Calculations on MgIn2Se4 in I422 (at 4 GPa) with HSE06 hybrid DFT yield a calculated band gap Eg of 0.63 eV.
Calculations on In3Ga3PSb5 in Pmm2 ((001) biaxial strain, ε = -3.6%) with DFT (PBEsol) yield a D(E) averaged from about 0.4 eV below to about 0.4 eV above EF of 0.370 states/eV per atom, an elastic strain energy of 14.88 meV atom⁻¹ and a mean in-plane stress σ∥ (positive = tensile) of -2.547 GPa.
Calculations on ReCl6 in P-31m with BEEF-vdW yield a calculated band gap Eg of 0.00 eV.
With r²SCAN+D3(BJ), we obtain for CI2OS in P21/c a lowest optical-branch frequency at the BZ center (negative for an imaginary mode) of 19.33 cm-1, a ⟨ε∞⟩ of 4.742 and a long-wavelength index of refraction (isotropic average) of 2.178.
Calculations on Ba2GaVO6 in Fm-3m with DFT (PBEsol) yield a cell volume per atom of 12.1 Å³/atom.
With r2SCAN meta-GGA, we obtain for Rb2PbCl4 in C2/m an average distance from the Pb site to its 6 nearest neighbors of 2.901 Å.
With HSE06 hybrid DFT, we obtain for TiZrVS6 in P3m1 (lattice parameters set to HfZrVS6 values) a largest on-site spin moment of 1.189 μ_B.
Calculations on BaMgIn3 in I-4m2 (+1.5% uniaxial strain along [100]) with SCAN yield a D(E) averaged from about 0.2 eV below to about 0.2 eV above EF of 0.325 states/eV per atom.
With r2SCAN meta-GGA, we obtain for Co6Mg3Al2Si in Immm (at 3 GPa) a D(E) averaged from about 0.4 eV below to about 0.4 eV above EF of 0.402 states/eV per atom.
Calculations on Mn2CoS2O4 in Cm (+1.6% uniaxial deformation along [010]) with r²SCAN+rVV10 yield a cell volume per atom of 13.0 Å³/atom.
With DFT (PBEsol), we obtain for BAl4N2P3 in I-4m2 an enthalpy of formation of -0.65 eV atom⁻¹.
With DFT (PBEsol), we obtain for Ta4RuCo7 in P2/m (+2.4% biaxial strain in the (001) plane) (remark: doubtful) an elastic strain energy of 17.23 meV atom⁻¹.
With r²SCAN+SOC, we obtain for Pb7Bi2 in P-31m (-0.8% biaxial strain in the (0001) plane) (remark: doubtful: the k-mesh, or the interpolation on it, may be too coarse) a D(E) averaged from about 0.2 eV below to about 0.2 eV above EF of 0.644 states/eV per atom, an elastic strain energy of 0.770 meV atom⁻¹ and a mean in-plane stress σ∥ (positive = tensile) of -0.496 GPa.
With rVV10, we obtain for C4H6I2N2Zn in Cmcm (at 2 GPa) a cell volume per atom of 14.7 Å³/atom. When C4H6I2N2Zn (Cmcm) at ambient pressure is measured, the volume is 17.37 Å³/atom (220 K, diffraction).
Calculations on pyrite-type GeN2 (-2% uniaxial deformation along [111]) with r2SCAN meta-GGA (remark: doubtful) yield a hole effective mass (harmonic mean over directions) of 0.491 m₀.
With TM, we obtain for AgNbO3 in C2/m a cell volume per atom of 13.0 Å³/atom. In experiments on AgNbO3 (Pbcm), the volume is 12.15 Å³/atom (292 K, diffraction).